We ran r²SCAN on WTaMoCo5 (Cm) and found that its volume is 12.3 Å³ per atom.

We ran PET-OMAD-S (machine-learned potential) on NbMoCu3Al3 (Pmm2) (uniaxially strained by +1.2% along [001]) and found that its volume is 14.2 Å³ per atom.

We ran SOGGA on Ge2Sb2Se5 (Cm) and found that its volume is 24.6 Å³ per atom.

We ran PET-OMat-S (machine-learned potential) on FeMnS3 (P21/m) and found that its volume is 15.4 Å³ per atom.

When VBr2Cl (Ama2) is calculated with LDA, the volume is 22.6 Å³ per atom.

We ran MS1 on fluorite-type PtSn2 ((111)-plane biaxial strain: +1.5%) and found that its volume is 22.6 Å³ per atom. When unstrained PtSn2 (Fm-3m) is measured, the volume is 22.19 Å³/atom (diffraction).

When C6Cl4O2 (P21/c) (under 1.5 GPa) is calculated with rVV10, the volume is 15.1 Å³ per atom. As measured, C6Cl4O2 (P21/c) at ambient pressure has a volume of 17.01 Å³/atom (100 K, diffraction).

We ran LDA on CoNi4Al5 (P3m1) ((0001)-plane biaxial strain: -1.2%) and found that its volume is 11.9 Å³ per atom.

When Mg2GeO4 (I-42d) ((001)-plane biaxial strain: -1.5%) is calculated with PET-MAD-S 1.6 (machine-learned potential), the volume is 11.9 Å³ per atom. As measured, unstrained Mg2GeO4 (Fd-3m) has a volume of 10.01 Å³/atom (diffraction).

We ran LDA on Mg7In (P-6m2) and found that its volume is 21.6 Å³ per atom.

We ran rVV10 on C4Cl6 (R-3m) (under 4.5 GPa) and found that its volume is 17.7 Å³ per atom.

We ran PET-OMAD-S (machine-learned potential) on Cd3HgSSe3 (Pm) and found that its volume is 27.4 Å³ per atom.